According to MACE-MPA-0 (machine-learned potential), Ru5Pt3 in P-6m2 (+2.4% biaxial strain in the (0001) plane) has a volume of 15.0 Å³/atom. At the PET-MAD-S 1.6 (machine-learned potential) level, PtZn2 in Fm-3m shows a longitudinal speed of sound in a polycrystal of 3.500 km/s, a transverse speed of sound in a polycrystal of 1.033 km/s and an elastic Debye temperature of 135.4 K. According to DFT (r2SCAN), ZrMoSe3Te in P3m1 has a density of states within about 0.2 eV of the Fermi level of 0.330 states/eV per atom. At the DFT (PBEsol) level, In3NAsSb in P3m1 (ε_biax = +1.6% in the (0001) plane) shows a lattice constant a of 4.171 Å, a lattice constant c of 20.64 Å, a density of 5.927 g/cm³, a mean distance to the nearest neighbour of 2.454 Å, a shortest distance from Sb to its first shell of neighbours of 2.734 Å and a longest distance from Sb to its first shell of neighbours of 2.886 Å. At the PBE+D3(BJ) level, Sn2Re2S7Se in P3m1 shows a density of 6.337 g/cm³, a mean distance to the nearest neighbour of 2.503 Å, a lattice constant a of 3.433 Å, a lattice constant c of 23.45 Å and a mean distance from the Sn site to its 6 nearest neighbours of 2.570 Å. At the PET-OMAD-S (machine-learned potential) level, ordered AlP0.5As0.5 in P3m1 shows a shear modulus (Hill average) of 37.77 GPa, a Young's modulus (Hill average) of 96.84 GPa, an elastic constant C11 of 130.1 GPa, an elastic constant C12 of 54.97 GPa, an elastic constant C13 of 37.03 GPa and an elastic constant C33 of 148.1 GPa. According to DFT (PBEsol), 4H-silicon carbide (ε_[0001] = +0.5%, uniaxial) has a static dielectric constant of 10.6. As measured, unstrained SiC (4H, P63mc) has a static permittivity of 10 (300 K). At the DFT (PBEsol) level, ZnC6 in P6/mmm (cell parameters taken from AgC6) (remark: doubtful) shows a density of states within about 0.2 eV of the Fermi level of 0.031 states/eV per atom. According to DFT (r2SCAN), calcite-type GaBO3 in R-3c (+1% biaxial strain in the (10-10) plane) has an electron effective mass of 0.56 m_e. According to DFT (PBE), Sc3V3Bi2 in Amm2 (at 2 GPa) (remark: doubtful) has a lattice constant a of 4.855 Å, a lattice constant b of 6.150 Å, a lattice constant c of 10.48 Å, a density of 7.492 g/cm³ and a mean distance to the nearest neighbour of 2.758 Å. According to SevenNet-0 (machine-learned potential), Cd2AgSn2 in I41/amd has a lowest optical phonon at the zone centre (negative if imaginary) of -25.36 cm⁻¹. According to DFT (PBEsol), GeSi4C5 in R3m (on the lattice of SnSi4C5) has a calculated smallest direct gap of 3.132 eV. According to DFT (PBE), In3AlGa2P3As3 in P31m (ε_biax = -1% in the (0001) plane) has a calculated band gap of 0.00 eV. According to GFN1-xTB (tight binding), TiPt2Se6 in P-3m1 has a volume of 18.7 Å³/atom. According to MACE-MPA-0+D3(BJ) (machine-learned potential), ordered Al0.5In0.5N in P3m1 has an elastic constant C44 of 61.20 GPa, a Poisson's ratio (Hill average) of 0.295, a Vickers hardness (empirical estimate) of 11.50 GPa, a longitudinal speed of sound in a polycrystal of 6.917 km/s, a transverse speed of sound in a polycrystal of 3.728 km/s and an elastic Debye temperature of 528.7 K. At the revTPSS level, an ultrathin sheet of GeSe (germanium selenide) (uniaxially strained by +1.5% along a shortest lattice vector) shows an ionization potential of 4.39 eV. According to PET-MAD-S 1.6 (machine-learned potential), an ultrathin sheet of NbMoSe4 (in-plane ε_xx = ε_yy = -1.6%) has an energy relative to the unstrained cell of 5.942 meV/atom and a mean in-plane stress, positive in tension of -1.791 N/m. According to rev-vdW-DF2, Sn4S2SeTe in Pm has a volume of 27.8 Å³/atom. According to LAK, YFeO3 (yttrium orthoferrite) in R-3c (remark: doubtful: it includes the strain energy of another functional's geometry) has a formation energy of -2.70 eV/atom. According to PBE+U, NaLi2VF8 in Cmcm has a largest spin moment on one atom of 0.000 μB. According to optB88-vdW, ordered Ge0.2Si0.8 in R-3m (ε_[1-100] = +1.5%, uniaxial) has a volume of 21.2 Å³/atom. According to PET-OMat-S (machine-learned potential), FeVO4 in Cmcm (remark: not the ground state) has a volume of 12.4 Å³/atom. As measured, it has a volume of 11.86 Å³/atom (diffraction). At the B3LYP level, In3GaTe2Se2 in P3m1 (ε_biax = -3.6% in the (0001) plane) shows a calculated smallest direct gap of 1.249 eV. At the PET-MAD-S 1.6 (machine-learned potential) level, Au4PbP10 in R3m shows a lowest optical phonon at the zone centre (negative if imaginary) of 49.18 cm⁻¹.